First-principles data

Formula, Space group, Case, lab value, Method, Remark, Result
YbMn2Sb2, P-3m1, -1% biaxial strain in the (0001) plane, -, r2SCAN+rVV10, 4f moments left out, net spin moment 0.00 μ_B/atom
GeSi2N4, P21/m, +0.8% biaxial strain in the (001) plane, -, PET-OMAD-S+D3(BJ) (machine-learned potential), -, volume 11.0 Å^3/atom
orthorhombic CaTiO3, Pnma, -1% uniaxial strain along [001], unstrained CaTiO3 (Pnma): volume = 11.18 Å³/atom (diffraction), DFT (PBEsol), -, volume 10.9 Å^3/atom
CdCo3O4, P3m1, -, -, DFT (PBE), -, crystallographic density D_x 5.665 g/cm3; nearest-neighbor distance averaged over all atoms 1.984 angstrom; a 3.302 angstrom; unit-cell edge length c 10.96 angstrom; mean Co-site bond distance (CN = 4) 1.984 angstrom
trigonal GeTiO4, P-3m1, uniaxial strain ε = +0.75% along [11-20], -, MACE-MPA-0 (machine-learned potential), -, volume 23.1 Å^3/atom
trigonal Ge3Si, P3m1, biaxially strained by -1.5% in the (0001) plane, -, DFT (PBEsol), without LO-TO splitting, highest optical phonon frequency at Γ 409 cm^-1
trigonal scandium yttrium oxide (ScYO3), P3m1, 10 GPa, -, DFT (PBE), -, calculated smallest valence-to-conduction band gap at the same k-point 4.194 eV
t-tellurium, -, -, "shear modulus = 16.7 GPa (A8), Young's modulus = 41 GPa, C11 = 34.4 GPa (trigonal, single crystal, 298 K), C12 = 8.45 GPa (single crystal), C13 = 24.5 GPa (single crystal), C33 = 70 GPa (trigonal, single crystal)", DFT (PBEsol), -, Hill-averaged shear modulus G_H 23.51 GPa; Young's modulus (Voigt–Reuss–Hill average) 58.08 GPa; C11 53.87 GPa; C12 13.10 GPa; C13 33.76 GPa; C33 88.38 GPa
rhombohedral Ge2Si3, R3m, -, -, DFT (PBEsol), -, volume 21.0 Å^3/atom
hexagonal tungsten niobium oxide (WNbO4), P-6m2, biaxially strained by -3% in the (0001) plane, -, vdW-DF2, -, density of states within about 0.2 eV of the Fermi energy 0.427 states/eV per atom
yttrium(III) chloride, -, "2D form, +1.5% in-plane biaxial strain", -, r2SCAN meta-GGA, -, m_e* 2.56 m₀
orthorhombic sodium tantalum niobium oxide (Na2TaNbO6), Amm2, -, -, HSE06@PBE, -, calculated smallest valence-to-conduction band gap at the same k-point 4.391 eV
L10 iron platinum, -, -, "ordered moment = 2.8 μB (for Fe, by neutron diffraction, on a bulk sample)", SCAN, -, density of states within about 0.2 eV of the Fermi energy 0.576 states/eV per atom; mean Fermi velocity ⟨v_F⟩ 5.718 10⁵ m/s; spin polarization near E_F -51.75 %; largest local spin magnetic moment μ_spin 3.218 Bohr magnetons
tetragonal Cs3BrI2, I4/mmm, biaxially strained by -2.25% in the (001) plane, -, B3LYP, -, calculated smallest valence-to-conduction band gap at the same k-point 5.407 eV
Heusler Ru2FeSi, -, -, -, DFT (PBEsol), -, net spin moment 0.93 μ_B/atom
monoclinic tantalum tin selenide (TaSnSe4), P2/m, -, -, rev-vdW-DF2, -, formation enthalpy -0.54 eV/atom
ZrHf3O8, Cm, -, -, SevenNet-l3i5 (machine-learned potential), -, formation enthalpy -3.50 eV/atom
monoclinic AlNbO4, C2/m, -, -, MACE-MPA-0 (machine-learned potential), -, volume 12.3 Å^3/atom
HfTaW2Mo2, Imm2, -, -, PET-MAD-S 1.6 (machine-learned potential), -, volume 17.4 Å^3/atom
Ga3InSb4, P-43m, -, -, DFT (PBEsol), doubtful, lowest optical phonon frequency at Γ (imaginary shown as negative) 41.14 cm^-1
pre-perovskite PTO, I4/m, biaxially strained by +1.5% in the (001) plane, -, DFT (PBEsol), -, ε_⊥ (normal to the (001) plane) -0.746 %
monoclinic indium gallium aluminum arsenide (InGaAlAs3), Cm, Cm atomic arrangement with 71% mixed pairs, -, DFT-LDA, -, volume 23.9 Å^3/atom
monoclinic lanthanum scandium oxide (La3ScO6), Cm, -, -, BLYP+D3(BJ)-ATM, -, calculated smallest valence-to-conduction band gap at the same k-point 3.800 eV
TiPtS2Se2, P-3m1, "+3% biaxial strain in the (0001) plane, other dimensions held", -, rev-vdW-DF2, -, calculated band gap 0.00 eV